Simulation summary

| Formula | Space group | Case | Method | Remark | Result | measured |
|---|---|---|---|---|---|---|
| gamma-CuBr | F-43m | - | PBE+U | - | harmonic mean of the directional hole effective masses 0.628 m₀; Hill shear modulus 11.64 GPa; E_VRH 31.55 GPa; elastic stiffness constant C11 44.92 GPa; elastic stiffness constant C12 32.04 GPa | hole mass = 1.4 m_e, C11 = 43.5 GPa, C12 = 34.9 GPa |
| Bi2ScAgO7 | I-4m2 | at 2.5 GPa | AM05 | - | calculated energy band gap 0.00 eV | - |
| Ni2Ge | P63/mmc | - | TPSS | - | electronic density of states near the Fermi level (within about 0.2 eV) 0.626 states/eV per atom | - |
| KSrCO3F | P-6m2 | - | B3LYP | - | calculated energy band gap 6.06 eV | optical gap = 6.36 eV (single crystal, UV transmission cut-off wavelength) |
| GeSSe | P3m1 | - | PET-MAD-S 1.6+D3(BJ) (machine-learned potential) | - | formation energy from the elements -0.26 eV/atom | - |
| TiSnBa2O6 | P4/mmm | at 4 GPa | rigid-ion Morse (force field) | - | volume per atom 13.1 A^3/atom | - |
| ReO3-type WO3 | - | - | rSCAN | doubtful: it includes the strain energy of another functional's geometry | relative total energy (P1 phase taken as zero) -21.34 meV per atom | - |
| FeAsS | P21/c | -2.25% biaxial strain in the (001) plane | r²SCAN | - | elastic strain energy 19.08 meV per atom; average in-plane stress (tensile positive) -9.973 GPa | - |
| Sn4CrMo | P6222 | - | PBE | - | a-axis length 5.507 Å; lattice parameter c 14.11 Å | - |
| ScGa3Al2N6 | P3m1 | - | PBE | - | volume per atom 11.8 A^3/atom | - |
| Pd5B | I4/mmm | +2.4% uniaxial strain along [110] | PBE | - | volume per atom 14.4 A^3/atom | - |
| LuAgSe2 | P212121 | +2.4% uniaxial strain along [100] | r²SCAN | - | longest Se–X distance (X = first-shell neighbor) 2.847 Å | - |